DFT results

Task: estimate the DFT-HSE06 result for Cs2VPbBr6 (No. 225).
Answer: maximum local spin moment 2.655 μB

In experiments on unstrained Fe2O3 (α, corundum, R-3c), the ordered moment is 5 μB (for Fe).
Q: What does rSCAN give for α-Fe2O3 (R-3c) (+4.5% biaxial strain in the (0001) plane, other dimensions held) (remark: doubtful: the run may have ended in a false, metastable or unconverged electronic or spin state)?
A: The maximum local spin moment is 4.031 μB.

Task: estimate the RPBE result for TiCoGe (P-62m) (+1.5% biaxial strain in the (0001) plane).
Answer: maximum local spin moment 0.384 μB

When unstrained MnPS3 (monoclinic layered, antiferromagnetic, C2/m) is measured, the ordered moment is 4.43 μB (for Mn, neutron powder diffraction).
Task: estimate the rev-vdW-DF2 result for MnPS3 (No. 12) (+1.6% biaxial strain in the (001) plane).
Answer: maximum local spin moment 4.184 μB, strain energy 3.794 meV/atom and mean biaxial stress (tension positive) 1.998 GPa

Measurements on unstrained Cu2MnSnS4 (I-42m) find an ordered moment of 4.28 μB (single crystal, for Mn, 2 K, single-crystal neutron diffraction).
Task: estimate the HSEsol result for stannite Cu2MnSnS4 (I-42m) (+0.75% biaxial strain in the (001) plane).
Answer: maximum local spin moment 4.159 μB

Q: What does DFT-r2SCAN give for Ca2TiVO6 (No. 123) (at 4.5 GPa) (remark: doubtful)?
A: The maximum local spin moment is 0.727 μB.

Task: estimate the DFT-PBE result for Hf2TiVO8 (Pm) (+2.25% biaxial strain in the (010) plane).
Answer: maximum local spin moment 1.056 μB

Q: What does DFT-PBE give for fluorite-type CrO2?
A: The maximum local spin moment is 2.393 μB.

In experiments on ZrMn6Sn6 (P6/mmm), the ordered moment is 2.11 μB (for Mn, at 2 K, by neutron diffraction).
Q: What does DFT-PBEsol give for ZrMn6Sn6 (No. 191)?
A: The maximum local spin moment is 2.253 μB.

When unstrained MnI2 (trigonal, P-3m1) is measured, the ordered moment is 4.6 μB (for Mn, 1.3 K).
Task: estimate the DFT-HSE06 result for MnI2 (No. 12) (+1.6% uniaxial strain along [010]).
Answer: maximum local spin moment 4.515 μB

Task: estimate the DFT-PBEsol result for a sheet of GeCrTe3.
Answer: maximum local spin moment 2.796 μB

When NiWO4 (P2/c) is measured, the ordered moment is 2.25 μB (for Ni, by neutron diffraction, on a single crystal).
Q: What does revPBE give for wolframite NiWO4?
A: The maximum local spin moment is 1.586 μB.

Q: What does vdW-DF give for VWO5 (No. 9)?
A: The maximum local spin moment is 0.926 μB.

As measured, BaMnSb2 (I4/mmm) has an ordered moment of 3.95 μB (for Mn, at 4 K, by neutron diffraction, on a single crystal).
Q: What does WC give for BaMnSb2 (No. 139) (at 2 GPa)?
A: The maximum local spin moment is 3.749 μB.

Task: estimate the PBE+U result for AgNiHf2F11 (No. 12).
Answer: maximum local spin moment 1.860 μB

Q: What does DFT-r2SCAN give for BeCe2As2Te (No. 187) (at 6 GPa)?
A: The maximum local spin moment is 0.931 μB.

Experimentally, BiFeO3 (R3c) has an ordered moment of 3.8 μB (for Fe, approximate).
Task: estimate the AM05 result for BiFeO3 (R3c) (spins alternating (0001) planes).
Answer: maximum local spin moment 3.602 μB

Experiment gives GeNi2O4 (Fd-3m) an ordered moment of 2.2 μB (spinel, for Ni, neutron diffraction).
Task: estimate the revTPSS result for spinel GeNi2O4.
Answer: maximum local spin moment 1.585 μB

Q: What does PBE+U give for Rb2CdCoF6 (No. 65)?
A: The maximum local spin moment is 2.810 μB.

Task: estimate the DFT-HSE06 result for Y2NiCoO6 (P-6m2) (remark: not the ground state).
Answer: maximum local spin moment 1.747 μB

Q: What does DFT-r2SCAN give for NiAl3O6 (No. 7)?
A: The maximum local spin moment is 1.000 μB.

Task: estimate the DFT-r2SCAN result for K2ZnMnF7 (No. 74).
Answer: maximum local spin moment 3.750 μB

Task: estimate the PBE+U result for EuPdIn4 (Cmcm).
Answer: maximum local spin moment 6.740 μB

Q: What does DFT-PBE give for V3Pt5C2 (No. 127)?
A: The maximum local spin moment is 0.030 μB.